First-principles data

Mg4Cd11SnTe16 (space group I-42m), start: r²SCAN by GW (G₀W₀@r2SCAN) => theoretical band gap 1.57 eV
Zn24Ga24PO24N23 (space group Cm) by HSE => theoretical band gap 1.41 eV
HfOS (space group P4/nmm) by HSE => theoretical band gap 1.99 eV
AgCu4Hg8Ga3S16 (space group I-4) by HSE => theoretical band gap 0.00 eV
Y16CoSe15S16 (space group P1) by HSE => theoretical band gap 0.00 eV
RbCu2TaSe4 (space group Ama2) by r2SCAN+rVV10 => theoretical band gap 1.92 eV
Li8YMg48Sc7O64 (space group I4/mmm) by HSE => theoretical band gap 6.13 eV
LaBi3Ni4O12 (space group P1) by r2SCAN+U+rVV10 => theoretical band gap 0.90 eV
SbAsSe3 (space group Pnma) by HSE => theoretical band gap 0.97 eV
Na2Ta4O11 (space group R-3c) by HSE => theoretical band gap 5.05 eV; vs lab value: band gap = 4.1 eV (powder, UV-vis diffuse reflectance)
AlSbO4 (space group C2/m) by r²SCAN => theoretical band gap 3.09 eV
YAgS2 (space group R3m) by HSE06+D3 => theoretical band gap 2.54 eV